First-principles data

At the r²SCAN level, Sc2TeSe [P-6m2] (+4.5% uniaxial strain along [0001], other dimensions held) shows a resistivity from phonons at 300 K (in the basal plane) of 70.16 μΩ cm, a resistivity from phonons at 300 K (along c) of 57.00 μΩ cm, an electron-phonon coupling constant λ of 0.384 and an electrons' mean free path at 300 K of 3.591 nm.

At the HSE06+D3(BJ) level, orthorhombic Cu₂Si₂S₃O₃ [No. 25] (remark: doubtful: the cell and its end members may not have kept one structure) shows an energy of mixing from CuSiO3 and CuSiS3 in the Pmma structure of 129.8 meV/atom.

According to PBEsol+U, monoclinic CuBOSe [No. 9] (at 6 GPa) has a static dielectric constant of 12.5.

At the HSE level, cubic TiNbVW [No. 216] (at 6 GPa) shows a density of states within about 0.2 eV of the Fermi level of 1.249 states/eV per atom and a mean Fermi velocity of 4.783 10⁵ m/s.

At the HSE level, tetragonal AgCuZnGeTe₄ [No. 82] (remark: doubtful: it includes the strain energy of another functional's geometry) shows a formation energy of -0.27 eV per atom.

According to HSE, Zn2Sn2Bi2PAs [P1] (remark: doubtful: it includes the strain energy of another functional's geometry) has a formation energy of -0.08 eV per atom.

According to GGA-PBEsol, Mg2SnGeN4 [Pmn21] (-1.5% uniaxial strain along [100], other dimensions held) (remark: without LO-TO splitting) has a highest zone-center phonon of 723 cm⁻¹.

At the HSE level, rhombohedral ordered MgSe₀.₅Te₀.₅ [No. 166] (-0.5% uniaxial strain along [1-100]) shows a calculated smallest direct gap of 2.077 eV, an energy relative to the unstrained cell of 0.185 meV/atom and a uniaxial stress, positive in tension of -0.471 GPa.

According to r2SCAN+D3(BJ), trigonal Zr₃SSe₃Te₂ [No. 156] has a calculated band gap of 0.00 eV.

At the GGA-PBEsol level, tetragonal BaSb₂O₆ [No. 123] (+1% biaxial strain in the (001) plane) shows a volume of 14.3 Å³ per atom. Experimentally, unstrained BaSb2O6 (P-31m) has a volume of 15.59 Å³/atom (294 K, diffraction).

At the DFT-LDA level, tetragonal BaZnSi₃ [No. 119] (on the lattice of BaZnAl3) shows a density of states within about 0.2 eV of the Fermi level of 0.383 states/eV per atom.

At the DFT-LDA level, triclinic TiAuCl₆ [No. 2] (on the lattice of ZrAuCl6) shows a density of states within about 0.2 eV of the Fermi level of 0.562 states/eV per atom and a largest spin moment on one atom of 0.000 μB.

According to HSE, tetragonal Sc₂CuAl [No. 123] has a density of states within about 0.2 eV of the Fermi level of 0.417 states/eV per atom, a mean Fermi velocity of 5.462 10⁵ m/s, a shear modulus (Hill average) of 54.28 GPa, a Young's modulus (Hill average) of 134.1 GPa, an elastic constant C11 of 135.5 GPa and an elastic constant C12 of 50.86 GPa.

At the HSE level, monoclinic ordered Mo₀.₇₅W₀.₂₅O₃ [No. 8] shows a calculated smallest direct gap of 2.388 eV.

At the GGA-PBEsol level, trigonal BaGd₂O₃ [No. 164] (remark: not the ground state) shows a density of states within about 0.2 eV of the Fermi level of 0.573 states/eV per atom, a spin polarisation near the Fermi level of -48.17 %, a shear modulus (Hill average) of 72.80 GPa, a Young's modulus (Hill average) of 180.7 GPa, an elastic constant C11 of 211.3 GPa and an elastic constant C12 of 59.05 GPa.

According to PET-OMat-S (machine-learned potential), TaWMo4 [Cmmm] (-2% biaxial strain in the (010) plane) (remark: without LO-TO splitting) has a highest zone-center phonon of 271 cm⁻¹.